DFT results

formula, symmetry, system, functional, remark, result, experiment
Pd2PtBa4, "I-42d, tetragonal", "Al_Pt defect, 1 in 4", vdW-DF-cx, -, electronic DOS in a window of about ±0.4 eV centered on the Fermi energy 0.530 states/eV per atom, -
CdCu2GeSe2Te2, "C2, monoclinic", "Ga_Ge defect, 1 in 4", r2SCAN+rVV10, -, substitution energy E_sub -0.83 eV, -
PtZr4Si, "P4/mcc, tetragonal", -, PET-MAD-S 1.6 (machine-learned potential), -, B_0 116 GPa, -
In8CuAgNi2, "P422, tetragonal", "(1 1 0) facet, 4.6 Å film", GGA-PBEsol, -, surface energy γ 0.79 J/m^2, -
Y7Au2Te2, Imm2, "Ag substituting for Au, 1 in 6", GGA-PBEsol, -, substitution energy E_sub 1.34 eV, -
Li2AcBS4, I-42m, -, MS0, doubtful: it includes the strain energy of another functional's geometry, E_form -1.49 eV atom⁻¹, -
ScIn2GaN4, R3m, "Si substituting for In (site 2 of 2), 1 in 8", HSE, -, computed largest spacing between adjacent energy levels near the Fermi level 1.141 eV; computed energy gap between occupied and unoccupied states 0.000 eV, -
FeAl, Pm-3m, "Hg substituting for Al, 25% Hg", MS0, "doubtful: the cells may be in different spin or electronic states, so their differences needn't come from the stated change", electronic DOS in a window of about ±0.4 eV centered on the Fermi energy 0.983 states/eV per atom; spin polarization near the Fermi level -70.63 %, -
Ta4HfC5, "I4/m, tetragonal", "(0 0 1) facet, 4.5 Å film", HSE, -, electronic DOS in a window of about ±0.2 eV centered on the Fermi energy 0.263 states/eV per atom, -
SrPbH6, R-3, -, HSE, doubtful, computed bandgap energy 0.28 eV, -
Ag3RhCa4, "R-3m, rhombohedral", "V_Ag× defect (next to 3 Ag, 8 Ca and 3 Rh), 32-atom cell, from the pure elements", vdW-DF-C09, doubtful: it includes the strain energy of another functional's geometry, formation energy E_f 0.74 eV, -
Ca3N2, "P-3m1, trigonal", "(10-11) facet, 14.8 Å film", SevenNet-l3i5+D3(BJ) (machine-learned potential), -, surface energy γ 0.86 J/m^2, -
Zn2NbHf, "P4/mmm, tetragonal", "V_Hf× defect, 32-atom cell, from the pure elements", mBEEF, doubtful: it includes the strain energy of another functional's geometry, formation energy E_f 2.73 eV, -
Mo2CrW2ZrN6, "P312, trigonal", -, MACE-MPA-0 (machine-learned potential), -, B_0 321 GPa, -
Sc5SeS4, "R-3m, rhombohedral", "Cl_Se defect, 1 in 4", BEEF-vdW, doubtful: it includes the strain energy of another functional's geometry, substitution energy E_sub 0.47 eV, -
Rh3V, "P6_3/mmc, hexagonal", "Rh_V× defect, 24-atom cell", r²SCAN, -, average outward relaxation of the first-neighbor shell around the defect 0.011 Å; maximum change in position of a host atom 0.034 Å, -
BaLaSi2, Cmcm, -, r²SCAN, -, electronic DOS in a window of about ±0.2 eV centered on the Fermi energy 0.666 states/eV per atom, -
CuScYS2Te2O14, "P1, triclinic", -, r²SCAN, -, largest atomic spin magnetic moment 0.674 Bohr magnetons, -
GaPdSc, "Pnma, orthorhombic", -, r²SCAN, -, atomic volume 17.2 Å³ per atom, -
Pt2YBa, "P4/mmm, tetragonal", "(1 1 0) facet, 10.1 Å film", HSE12, -, computed bandgap energy 0.00 eV, -
Ga2Te5, "Cmc2_1, orthorhombic", "sheet, 2 layers", PBEsol+D3, -, computed bandgap energy 0.80 eV, "Ga2Te5 (I4/m): smallest direct gap = 1.36 eV (film, optical absorption corrected for scattering)"
LiTlZnSe2, C2/m, "neutral Zn-on-Tl antisite, 30-atom cell, from the pure elements", SOGGA, doubtful: it includes the strain energy of another functional's geometry, formation energy E_f 1.42 eV, -
BiInAuNi3, "P3m1, trigonal", "(11-20) facet, 8.8 Å film", AM05, -, computed bandgap energy 0.00 eV, -
B2 AlCo, "Pm-3m, cubic", "Li_Co defect, 1 in 16", GGA-PBEsol, -, substitution energy E_sub 1.16 eV, -
AgInTe2, I-42d, "Au substituting for Ag, 1 in 8", SOGGA, -, computed energy gap between occupied and unoccupied states 0.000 eV, -
Ni4Pd, -, "(100) film, about 7 Å thick ({211} on the underlying cubic axes), with Fe for the outermost Ni", WC, -, electronic DOS in a window of about ±0.2 eV centered on the Fermi energy 1.262 states/eV per atom; spin polarization near the Fermi level -72.66 %; largest atomic spin magnetic moment 3.090 Bohr magnetons, -
GaAgSe2O8, "C2/m, monoclinic", "V_O× defect (site 1 of 3), 48-atom cell, from the pure elements", MACE-MPA-0+D3(BJ) (machine-learned potential), -, formation energy E_f 0.89 eV, -
Zn2Ba2PAsO, "Cm, monoclinic", "Cu_Zn defect (site 2 of 2), 1 in 8", r²SCAN, -, substitution energy E_sub 0.90 eV, -
ZnMoN2, P63/mmc, "(11-20) surface, 5.8 Å film", GGA-PBEsol, -, surface energy γ 2.70 J/m^2, -
Ru2NaKO6, "C2/c, monoclinic", "Sr_K defect, 1 in 4", PET-OMat-S (machine-learned potential), not the ground state, substitution energy E_sub -2.27 eV, -
Zn2CdMgTe4, "R3m, rhombohedral", -, HSE, -, atomic volume 31.7 Å³ per atom, -
Hg4SSe3, "Pmn2_1, orthorhombic", "P_Se defect (site 2 of 2), 1 in 12", MACE-MPA-0+D3(BJ) (machine-learned potential), -, substitution energy E_sub 0.86 eV, -